{"formula": "orthorhombic ordered ZnS₀.₅Se₀.₂₅Te₀.₂₅", "sg": "Aem2, No. 39", "xc": "PET-OMAD-S (machine-learned potential)", "volume [Å^3/atom]": 22.0}
{"formula": "Ta2TiSi2C5", "sg": "P3m1", "case": "P3m1 order with 30% unlike pairs", "xc": "r2SCAN", "volume [Å^3/atom]": 12.4}
{"formula": "orthorhombic silver tetrathioarsenate (Ag₃AsS₄)", "sg": "Pmn2₁, No. 31", "case": "+1% biaxial strain in the (100) plane", "measured": "unstrained Ag3AsS4 (Pmn21): volume = 22.33 Å³/atom (diffraction)", "xc": "r2SCAN", "volume [Å^3/atom]": 22.7}
{"formula": "Mg2Cu3Ge", "sg": "P63/mmc", "xc": "MS2", "volume [Å^3/atom]": 14.3}
{"formula": "rhombohedral CsFeF₆", "sg": "R3̄, No. 148", "xc": "PET-OMat-S (machine-learned potential)", "volume [Å^3/atom]": 18.7}
{"formula": "tetragonal Ba₂NiP₂", "sg": "I4/mmm, No. 139", "xc": "PET-OMat-S (machine-learned potential)", "volume [Å^3/atom]": 31.7}
{"formula": "rhombohedral SrAlB₂O₆", "sg": "R3̄, No. 148", "case": "at 6 GPa", "xc": "LDA", "volume [Å^3/atom]": 9.8}
{"formula": "cubic BaSrAgAs", "sg": "F4̄3m, No. 216", "xc": "PBEsol", "volume [Å^3/atom]": 28.9}
{"formula": "hexagonal CaNiPH", "sg": "P6₃mc, No. 186", "xc": "PBEsol", "volume [Å^3/atom]": 14.5}
{"formula": "tetragonal LaPdAs", "sg": "I4₁md, No. 109", "xc": "MACE-MPA-0 (machine-learned potential)", "volume [Å^3/atom]": 23.1}
{"formula": "orthorhombic AuInS₂", "sg": "Pna2₁, No. 33", "xc": "PBEsol", "volume [Å^3/atom]": 23.7}
{"formula": "tetragonal Cs₂TlInCl₆", "sg": "P4/mmm, No. 123", "xc": "r2SCAN", "volume [Å^3/atom]": 33.4}
{"formula": "rhombohedral ordered Sn₀.₄Si₀.₂Ge₀.₄", "sg": "R3m, No. 160", "xc": "PET-OMAD-S (machine-learned potential)", "volume [Å^3/atom]": 26.6}
{"formula": "orthorhombic Ba₃RuO₅", "sg": "Immm, No. 71", "xc": "PBEsol", "volume [Å^3/atom]": 16.2}
{"formula": "tetragonal LaRuSn", "sg": "P4/nmm, No. 129", "xc": "r²SCAN+rVV10", "volume [Å^3/atom]": 24.9}
{"formula": "trigonal NaCuBrI", "sg": "P3m1, No. 156", "xc": "PBEsol", "volume [Å^3/atom]": 30.1}